According to MACE-MPA-0 (machine-learned potential), rhombohedral CoPd [R-3m, #166] has an average volume per atom of 13.5 Å³ per atom. According to PET-MAD-S 1.6+D3(BJ) (machine-learned potential), orthorhombic HfZr2TiO8 [Cmm2, #35] (+2.4% biaxial strain in the (001) plane) has an average volume per atom of 12.5 Å³ per atom. At the DFT-PBE level, trigonal In2NP [P3m1, #156] shows an average volume per atom of 21.0 Å³ per atom. According to rev-vdW-DF2, In2PCl [P-6m2] has an average volume per atom of 34.6 Å³ per atom. At the DFT-PBEsol level, tetragonal Fe3Cu3Sb2 [P-4m2, #115] shows an average volume per atom of 13.6 Å³ per atom. According to SevenNet-l3i5 (machine-learned potential), MnCoTe2 [Pmma] (-1% biaxial strain in the (001) plane) has an average volume per atom of 17.3 Å³ per atom. According to DFT (LDA), monoclinic Co2NiCu [Cm, #8] has an average volume per atom of 10.2 Å³ per atom. According to PET-MAD-S 1.6 (machine-learned potential), orthorhombic Ga2BP3 [Imm2, #44] has an average volume per atom of 17.0 Å³ per atom. According to DFT-PBE, tetragonal ordered Hf0.75Zr0.25O2 [P-4m2, #115] (+1.5% uniaxial strain along [100]) has an average volume per atom of 11.4 Å³ per atom. According to SevenNet-l3i5 (machine-learned potential), monoclinic Cu2GaAlO4 [C2/m, #12] has an average volume per atom of 10.8 Å³ per atom. According to revPBE, tetragonal HfTiN2F2 [P-4m2, #115] has an average volume per atom of 11.1 Å³ per atom. According to optB88-vdW, Li5AgO2S [P4/mmm] (+0.75% uniaxial strain along [100]) has an average volume per atom of 13.7 Å³ per atom. At the GFN1-xTB (tight binding) level, alpha-Si3N4 [P31c, #159] (-0.8% biaxial strain in the (10-10) plane) shows an average volume per atom of 11.3 Å³ per atom. Measurements on unstrained Si3N4 (P31c) find a volume of 10.49 Å³/atom (diffraction). According to DFT-r2SCAN, GaAlAsBi [I212121] has an average volume per atom of 27.0 Å³ per atom. According to DFT-r2SCAN, tetragonal CaAu3 [I4/mmm, #139] has an average volume per atom of 19.8 Å³ per atom. At the DFT-PBE level, tetragonal TiMoRu2 [P4/mmm, #123] (+1% uniaxial strain along [001]) shows an average volume per atom of 14.8 Å³ per atom.